Simulation summary

1. Al7 Ge1 Sc3 Zn1 [Cmcm, orthorhombic]: r2SCAN meta-GGA net magnetization 0.0 μ_B/atom
2. Ga4 Rb4 Sb12 Sn1 Zn6 [I-43m, cubic]: r2SCAN meta-GGA volume per atom 29 Å^3/atom
3. C2 Hf1 Ta1 [R-3m, rhombohedral]: r2SCAN meta-GGA intrinsic resistivity at 300 K 17 μΩ·cm
4. CoS2 [Pa-3]: r2SCAN meta-GGA formation energy from the elements -0.5 eV/atom; vs experimental value: formation enthalpy -36.6 kcal/mol (pyrite, 298 K)
5. Ge1 Hf1 S3 [Pnma, orthorhombic]: r2SCAN meta-GGA shear modulus 13 GPa, Young's modulus (Y) 32 GPa
6. Hg1 Se2 [P3₁21, trigonal]: r2SCAN+rVV10 density 7.54 g cm⁻³, ΔE vs. competing phases 47 meV atom⁻¹, cohesive energy (E_coh) 2.17 eV/atom
7. O14 V2 W3 [P2₁/c, monoclinic], temperature: 300: r2SCAN+U directionally averaged isotopically pure lattice thermal conductivity κ_lat at 300 K from the Boltzmann transport equation with r²SCAN+U 1.80 W m⁻¹ K⁻¹, four-phonon scattering fraction for heat-carrying modes at 300 K from the Boltzmann transport equation with r2SCAN+U 13.1 %, mean free path at which the normalized cumulative κ_ph reaches 0.5 at 300 K in r²SCAN+U BTE calculations 2.4 nm
8. Cr2 N3 Zn1(010) surface [Immm, orthorhombic]: r2SCAN meta-GGA work function φ 4.5 eV
9. Ag3 Cs2 Dy1 Te4 [Pnma, orthorhombic]: HSE06 hybrid DFT (remark: 4f levels left out) theoretical band gap E_g 1.5 eV
10. K1 O12 Sr3 Ta4 [Im-3, cubic]: r2SCAN meta-GGA density 7.78 g cm⁻³, ΔE vs. competing phases 27 meV atom⁻¹, cohesive energy (E_coh) 6.72 eV/atom, electronic DOS g(E_F) 0.19 per eV per atom
11. MgAl₂O₄ spinel: Boltzmann equation in r2SCAN off-diagonal share of the lattice thermal conductivity at 300 K from r2SCAN Boltzmann transport 3.38 %, κ_L,max/κ_L,min at 300 K (r2SCAN, BTE) 1.00, smallest eigenvalue of the κ_L tensor at 300 K (r2SCAN-BTE) 35.76 W m⁻¹ K⁻¹, mean phonon Γ/ω at 300 K (r2SCAN BTE) 0.77 %, r2SCAN BTE lattice thermal conductivity at 300 K, averaged over x, y and z 35.76 W m⁻¹ K⁻¹, mean phonon thermal conductivity κ_ph at 300 K and 20 nm grain size calculated with the r2SCAN functional 10.2 W m⁻¹ K⁻¹; vs experimental value: thermal conductivity 15 W/(m K) (ceramic)
12. Ge3 O8 Si1(010) surface [Immm, orthorhombic]: r2SCAN meta-GGA E_vac − E_VBM 8.2 eV
13. Li3SnGe2 [I41/a], (101) surface: r2SCAN+rVV10 γ_surf 0.7 J/m2
14. Ba1 Fe2 O1 S2 [Pmmn, orthorhombic]: r2SCAN meta-GGA bulk modulus B 55 GPa
15. Ca4DyO5 [P63/mmc]: r2SCAN meta-GGA (remark: 4f moments left out) net magnetization 0.0 μ_B/atom
16. SrRu2O6 [P-31m]: r2SCAN meta-GGA min. optical phonon freq. (Γ point) 127 cm-1
17. L12 TiIr₃ [Pm-3m, cubic]: r2SCAN meta-GGA density 18.17 g cm⁻³, ΔE vs. competing phases -109 meV atom⁻¹, cohesive energy (E_coh) 7.27 eV/atom, electronic DOS g(E_F) 0.67 per eV per atom
18. Hf1 Sc2 Se4 [Cmmm, orthorhombic]: r2SCAN meta-GGA avg. imaginary dielectric constant from band-to-band transitions (800–2500 nm) 4.8, spectrally averaged (700–1350 nm) volume-normalised absorption of a small nanosphere in water 22.5 μm² per μm³, spectrally averaged (400–700 nm) volume-normalised absorption of a small nanosphere in water 10.4 μm² per μm³
19. marcasite-type OsTe₂: r2SCAN meta-GGA bulk modulus B 130 GPa
20. C4 Ti4 V1 [I4/m, tetragonal]: r2SCAN meta-GGA bulk modulus B 214 GPa
21. Cs1 K1 Mo1 N4 Ti1 [Pca2₁, orthorhombic], temperature: 300: Boltzmann equation in PET-MAD, on a structure that the potential relaxed and DFT didn't fractional contribution of the wave-like channel to κ_ph at T = 300 K from the BTE using a machine-learning potential (MLP) 58.55 %, 4ph share of the total scattering rate of heat-carrying phonons at 300 K (phonon BTE with an ML potential) 16.8 %, mean free path above which phonons carry half of the heat at 300 K (Boltzmann transport, machine-learned potential) 1.6 nm, lattice thermal conductivity κ_a at 300 K (Boltzmann transport, ML potential) 1.35 W m⁻¹ K⁻¹, BTE-calculated LTC along the b axis at 300 K using a machine-learning force field (MLFF) 1.38 W m⁻¹ K⁻¹, lattice thermal conductivity along [001] at 300 K obtained by solving the BTE with MLIP force constants 1.31 W m⁻¹ K⁻¹
22. AlBO3 [P6322]: r2SCAN meta-GGA volume per atom 8 Å^3/atom; vs experimental value: AlBO3 (R-3c): volume 7.91 Å³/atom (diffraction)
23. Ac1 Al2 Mg2 [I4/mmm, tetragonal], spin-orbit: if heavy: the Boltzmann equation for a metal (r2SCAN, scaled by Ziman's formula, with PBEsol's spin-orbit correction) phonon-limited resistivity at 77 K from the Ziman formula (r2SCAN, including any spin-orbit correction) 2.69 μΩ·cm
24. Ga1 Ni3 Te2 [P6₃/mmc, hexagonal]: r2SCAN meta-GGA intrinsic resistivity at 300 K 22 μΩ·cm
25. Mn8GeSbTe4 [Cmmm], double counting: fixed, bands: r2scan, kelvin: 600: r2SCAN+DMFT at 600 K with a fixed double counting, paramagnetic, with an assumed rate for phonons ρ(T = 600 K) calculated within DMFT 1427 μΩ·cm, paramagnetic DMFT Seebeck coefficient at 600 K -46 uV/K
26. Bi4 Cd1 Ga4 S1 [R3m, rhombohedral]: r2SCAN+rVV10 net magnetization 0.0 μ_B/atom
27. H1 Na1 Pd3 [Amm2, orthorhombic]: r2SCAN meta-GGA formation energy from the elements -0.1 eV/atom
28. Mg6 N1 P3 [Ia-3, cubic]: r2SCAN meta-GGA density 2.21 g cm⁻³, ΔE vs. competing phases 119 meV atom⁻¹, cohesive energy (E_coh) 3.26 eV/atom
29. Cu1 O6 Ta2 [P2₁/c, monoclinic]: r2SCAN meta-GGA theoretical E_g^dir 1.02 eV
30. Cs1 Ga1 Te2 [C2/m, monoclinic]: r2SCAN+rVV10 formation energy from the elements -0.9 eV/atom
31. As2 Pt2 Sr1 [I4/mmm, tetragonal]: r2SCAN meta-GGA theoretical band gap E_g 0.0 eV; vs experimental value: As2 Pt2 Sr1 (incommensurate orthorhombic variant of CaBe2Ge2 type): band gap 0 eV (a metal, no gap)
32. Ca2Zr3O8 [C2/m]: r2SCAN0 theoretical band gap E_g 6.6 eV